calcite-type FeBO3 (space group R-3c)
functional: r2SCAN+D3
remark: D3 may have made this false
computed minimum direct energy gap: 1.76 eV

K2CdC4N4 (space group Fd-3m)
functional: r2SCAN+D4
atomic volume: 24 Å3/atom
measured: volume = 24.06 Å³/atom (diffraction)

spinel Cr2HgS4
functional: DFT (LDA)
remark: without LO-TO splitting
maximum zone-center phonon frequency (no LO-TO splitting): 391 1/cm

perovskite KCoF3 (space group Pm-3m)
functional: rVV10
length of lattice vector a: 4.089 angstrom
measured: a = 4.069 Å (perovskite)

In2Li2SiS6 (space group Cc), single point on the r2SCAN geometry
functional: r2SCAN0
computed band gap E_g: 4.2 eV
measured: band gap = 3.61 eV (powder)

WMnO4 (space group P2/c), structure relaxed with r2SCAN+D4
functional: hybrid DFT (HSE06)
remark: on the structure from r²SCAN+D4, of the electrons alone, at long wavelengths
refractive index n: 2.22
double refraction: 0.159
measured: refractive index = 2.22 (huebnerite, at 589 nm), size of the birefringence = 0.13 (hübnerite, single crystal, at 589 nm)

TaTl3S4 (space group I-43m)
functional: r2SCAN+D4
E_form: -0.8 eV/atom

cubic CsSnCl3 (space group Pm-3m)
functional: hybrid DFT (HSE06)
length of lattice vector a: 5.599 angstrom
measured: a = 5.589 Å (powder XRD)

α-KHF2
functional: HSE06+D3
atomic volume: 13 Å3/atom
measured: volume = 13.68 Å³/atom (diffraction)

MnBaF4 (space group Cmc21)
functional: LAK
atomic volume: 16 Å3/atom
measured: volume = 16.13 Å³/atom (296 K, diffraction)

marcasite-type RuSb2 (space group Pnnm)
functional: SCAN
computed band gap E_g: 0.0 eV
measured: band gap = 0.33 eV (electrical transport)

tetragonal CsAuBr3 perovskite (space group I4/mmm)
functional: revPBE+D3
computed minimum direct energy gap: 0.49 eV
measured: band gap = 1.6 eV